OsSi (space group P213), on the lattice of FeSi by GW (G0W0@PBE) (remark: doubtful: the step to a band edge, which was taken from another method's bands, may not hold here) → calculated direct gap Eg,dir 0.444 eV; vs observed: unstrained OsSi (cubic, P213): band gap 0.34 eV
CdSe2Zn (space group R3m) by MS2 → calculated direct gap Eg,dir 1.155 eV; vs observed: CdSe2Zn (alloy, F-43m): band gap 2.1 eV (experimental value quoted from Adachi's 2009 compilation)
Pb6SSe5 (space group Cm) by revTPSS → calculated direct gap Eg,dir 1.317 eV
STe2Zn3 (space group Cm), ε_biax = +3% in the (010) plane by PBE0@PBE → calculated direct gap Eg,dir 1.790 eV